ordered In0.4Ga0.6As (Cm) by PET-OMat-S (machine-learned potential) (remark: without LO-TO splitting) → ω_max(Γ) 241 cm-1; vs lab value: In0.4Ga0.6As (alloy, F-43m): highest zone-centre phonon = 260 cm⁻¹ (far-infrared reflectivity)
InHF2 (P63/mmc) by Hartree-Fock → stiffness matrix element C33 20.71 GPa, stiffness matrix element C44 1.90 GPa, polycrystalline Poisson's ratio ν (Hill average) 0.396, isotropic aggregate VP 2.513 km s⁻¹, transverse elastic wave velocity in the polycrystal 1.044 km s⁻¹, Debye temperature from elastic constants 124.9 K
Ti6Al2O (P-3m1) by PBEsol+SOC → calculated band-gap energy 0.00 eV
Sc12AlSn3 (P4/mmm) by DFT-PBEsol → E_f -0.42 eV atom⁻¹
Cu3AgCd2Si2Se4Te4 (C2) by DFT (LDA) (remark: doubtful: the gap is so narrow that the bands may be crossed or inverted) → calculated minimum direct energy gap 0.123 eV
Li2RhGa (F-43m), +2.4% isotropic strain within the (001) plane by rev-vdW-DF2 → average DOS within approximately ±0.2 eV of the Fermi level 0.341 states/eV per atom, mean Fermi speed 7.405 10⁵ m/s, average of the two in-plane principal stresses (tension taken as positive) 2.168 GPa
GeSi6C (Amm2), uniaxial strain ∥ [001]: +1.5% by optB88-vdW → average DOS within approximately ±0.2 eV of the Fermi level 0.072 states/eV per atom
ScGaWO6 (P-31c) by DFT-PBEsol → VRH shear modulus G 80.47 GPa, VRH Young's modulus 209.7 GPa, stiffness matrix element C11 323.4 GPa, stiffness matrix element C12 155.1 GPa, stiffness matrix element C13 118.1 GPa
Sc3C2Ge (P63/mmc) by DFT-PBEsol → average volume per atom 15.1 Å3/atom
Cd3HgS4 (Amm2), +0.75% biaxial strain in the (010) plane by DFT-PBEsol → conduction-band effective mass 0.09 m₀
ZnAl2SnN4 (I-42m) by DFT-HSE06 → conduction-band effective mass 0.23 m₀
Cs2TlAlCl6 (Fm-3m) by DFT (LDA) → E_f -1.85 eV atom⁻¹
pyrite-type GeN2, ε = -3% along [111], all other strain components zero by DFT-HSE06 → mean nearest-neighbour distance 1.614 Å, shortest Ge–neighbor distance in the first coordination shell 1.971 Å, d_max from Ge to its first coordination shell 1.990 Å
ilmenite-type zinc metagermanate, shear strain of +0.75% between the [0001] and [1-100] directions by DFT-HSE06 → calculated band-gap energy 4.41 eV
AlPSiS (P3m1) by PET-OMAD-S+D3(BJ) (machine-learned potential) → bulk modulus B0 48 GPa
ordered Cs1.5K1.5H2F (C2) by DFT-HSE06 → E_f -1.03 eV atom⁻¹
GaAl4BP6 (P3m1) by PET-OMAD-S (machine-learned potential) (remark: without LO-TO splitting) → ω_max(Γ) 710 cm-1
Lu2GeSe (R-3m) by DFT-r2SCAN → bulk modulus B0 72 GPa
Ca3Fe2O5Br2 (I4/mmm), lattice fixed to that of Ca3Fe2O5Cl2 by DFT-PBEsol → average DOS within approximately ±0.4 eV of the Fermi level 0.426 states/eV per atom, spin polarisation in the vicinity of the Fermi level -48.23 %, maximum spin magnetic moment on a single atom 2.658 Bohr magnetons
Na2H4InO4I (P4/nmm) by GAM → conduction-band effective mass 0.39 m₀
TiPtRu2Si4 (Pm) by DFT (LDA) → calculated band-gap energy 0.00 eV
ordered BBr1.5I1.5 (Pm), pressure: 8 GPa by DD-RSH-CAM → calculated band-gap energy 3.33 eV
C4Cl4S3 (P-1) by rVV10 → conduction-band effective mass 1.83 m₀
Cr6FePt5 (Immm) by SCAN+rVV10 (remark: doubtful) → calculated band-gap energy 0.00 eV
RuIr2Si2 (P-3m1) by DFT-r2SCAN (remark: without LO-TO splitting) → ω_max(Γ) 381 cm-1
Cr4SiN3 (P63/mmc) by PET-OMat-S (machine-learned potential) (remark: not the ground state) → bulk modulus B0 223 GPa
PtCu3 (P4/nmm), -2.4% isotropic strain within the (001) plane by MEAM (force field) → strain energy 8.637 meV per atom, average of the two in-plane principal stresses (tension taken as positive) -4.686 GPa
iron(III) sulfide (P-31c) by PET-OMat-S (machine-learned potential) → E_f -0.37 eV atom⁻¹
GdNiPb2 (P4/nmm) by r2SCAN+SOC → magnetic moment 1.79 Bohr magnetons per atom
Ba2Pt2Au2BiAsP2 (P4mm) by DFT-PBEsol (remark: doubtful) → average DOS within approximately ±0.2 eV of the Fermi level 0.304 states/eV per atom
L12 MnPt3 by DFT-r2SCAN → average volume per atom 15.0 Å3/atom; vs lab value: volume = 14.83 Å³/atom (diffraction)
MnGeO2 (Cmc21), -1% isotropic strain within the (010) plane by SCAN+rVV10 → maximum spin magnetic moment on a single atom 4.370 Bohr magnetons